CdGa2S4 (I-4): calculated and measured properties

Lattice constant c: calculated: LDA 10.11 Å | measured: 10.08 Å (defect chalcopyrite, 298 K); 10.19 Å (single crystal)
Band gap: calculated: HSE06@PBE 3.39 eV; LDA 2.17 eV; PBE 2.36 eV; HSE06+D3 3.44 eV | measured: 3.4 eV (indirect, optical absorption)
Density: calculated: LDA 4.221 g/cm³; HSE06+D3 4.13 g/cm³ | measured: 4.03 g/cm³ (defect chalcopyrite)
Volume: calculated: PET-MAD-S 1.6 (machine-learned potential) 22.83 Å³/atom; HSE06+D3 21.82 Å³/atom; LDA 21.36 Å³/atom | measured: 22.37 Å³/atom (diffraction)
Lattice constant a: calculated: LDA 5.439 Å | measured: 5.577 Å (thiogallate); 5.555 Å (single crystal); 5.536 Å (defect chalcopyrite, powder, 300 K, X-ray diffraction)
Direct gap: calculated: HSE06@PBE 3.39 eV; LDA 2.17 eV; PBE 2.36 eV; HSE06+D3 3.44 eV | measured: 3.44 eV (smallest direct gap, direct, optical absorption)